Calculated properties

MgBi2O4 [C2/m], at 6 GPa by HSE06 => lattice parameter along the a axis 10.73 Å, b lattice parameter 3.227 Å, cell parameter along the c axis 6.332 Å, density ρ 9.022 g/cm^3, mean nearest-neighbour distance 2.122 Å, shortest bond length from O to its first coordination sphere 2.022 Å
L21 TiFe2Ga by r²SCAN (remark: doubtful) => lattice parameter along the a axis 5.955 Å, density ρ 7.213 g/cm^3, mean nearest-neighbour distance 2.578 Å, shortest bond length from Ti to its first coordination sphere 2.578 Å, maximum distance from Ti to its first-shell neighbors 2.578 Å; vs observed: a = 5.854 Å (diffraction)
triclinic C20H46N2O2Zn2 [P-1] by HSE06+D3 => lattice parameter along the a axis 8.561 Å, b lattice parameter 8.761 Å, cell parameter along the c axis 9.219 Å, density ρ 1.348 g/cm^3, mean nearest-neighbour distance 1.144 Å
monoclinic MgMn2Hg2Te5 [Cm], treated as non-magnetic by r²SCAN => lattice parameter along the a axis 14.56 Å, b lattice parameter 4.504 Å, cell parameter along the c axis 10.63 Å, density ρ 6.489 g/cm^3, mean nearest-neighbour distance 2.598 Å
CaNiO2 [P4/mmm] by r²SCAN => lattice parameter along the a axis 3.764 Å, cell parameter along the c axis 3.206 Å, density ρ 4.780 g/cm^3, mean nearest-neighbour distance 2.030 Å, shortest bond length from Ca to its first coordination sphere 2.472 Å, maximum distance from Ca to its first-shell neighbors 2.472 Å
SeO2 [P42/mbc] by r2SCAN+D3(BJ) => lattice parameter along the a axis 8.288 Å, cell parameter along the c axis 5.068 Å, density ρ 4.234 g/cm^3, mean nearest-neighbour distance 1.695 Å, shortest bond length from Se to its first coordination sphere 1.639 Å, maximum distance from Se to its first-shell neighbors 1.807 Å; vs observed: a = 8.353, c = 5.051 Å (tetragonal), density 4.161 g/cm³ (downeyite, X-ray)
monoclinic HfZr2O [C2], pressurized to 9 GPa by r²SCAN => lattice parameter along the a axis 5.495 Å, b lattice parameter 9.591 Å, cell parameter along the c axis 5.070 Å, density ρ 9.370 g/cm^3, mean nearest-neighbour distance 2.215 Å, shortest bond length from Zr to its first coordination sphere 2.228 Å
Zr2Mo3WO16 [P1], -1% biaxial strain in the (001) plane by r²SCAN => lattice parameter along the a axis 6.921 Å, b lattice parameter 6.927 Å, cell parameter along the c axis 7.489 Å, density ρ 5.325 g/cm^3, mean nearest-neighbour distance 1.832 Å, shortest bond length from W to its first coordination sphere 1.718 Å
monoclinic Ag7Cu [C2/m] by r²SCAN => lattice parameter along the a axis 9.616 Å, b lattice parameter 2.859 Å, cell parameter along the c axis 9.878 Å, density ρ 10.24 g/cm^3, mean nearest-neighbour distance 2.777 Å, interaxial angle β in the conventional cell 102.1 °
hexagonal Ba2PdNiSb2 [P-6m2], -1.2% (0001) biaxial strain by PBEsol => lattice parameter along the a axis 4.412 Å, cell parameter along the c axis 9.865 Å, density ρ 6.822 g/cm^3, mean nearest-neighbour distance 2.874 Å, shortest bond length from Pd to its first coordination sphere 2.547 Å, maximum distance from Pd to its first-shell neighbors 2.547 Å
tetragonal Nb5Te2 [I4/mmm], -2% (001) biaxial strain by r2SCAN+D3(BJ) => lattice parameter along the a axis 3.371 Å, cell parameter along the c axis 25.08 Å, density ρ 8.388 g/cm^3, mean nearest-neighbour distance 2.844 Å, shortest bond length from Te to its first coordination sphere 2.834 Å, maximum distance from Te to its first-shell neighbors 3.371 Å
orthorhombic Ba2Sr2Se3Te [Pmmm], +2% (001) biaxial strain by HSE06 => lattice parameter along the a axis 4.753 Å, b lattice parameter 6.682 Å, cell parameter along the c axis 9.218 Å, density ρ 4.619 g/cm^3, mean nearest-neighbour distance 3.277 Å, shortest bond length from Ba to its first coordination sphere 3.228 Å